First-principles data

Formula & Symmetry & System & Method & Result & observed \\
\hline
rock-salt MgS & No. 225 & under 2.5 GPa & GW (G0W0@PBE) & calculated energy band gap 4.26 eV & - \\
cubic NbMoCo4 & No. 216 & (001) in-plane biaxial strain of -1.2% & GGA-PBEsol & volumetric mass density 10.01 g/cm^3; avg. NN distance r_NN 2.429 Å; shortest center-to-vertex distance in the Nb coordination polyhedron 2.703 Å; maximum first-shell bond length around niobium 2.839 Å; lattice strain Δd/d_0 of the (001) planes 1.243 % & - \\
hexagonal WReSe4 & No. 187 & - & GGA-PBE & electronic DOS in a window of about ±0.2 eV centered on the Fermi energy 0.545 states/eV per atom; near-E_F spin polarization 12.19 %; highest spin moment of any atom 0.319 Bohr magnetons & - \\
cubic Y2O3 & - & - & GGA-PBE & V/N 15.1 Å^3/atom & volume = 14.87 Å³/atom (diffraction) \\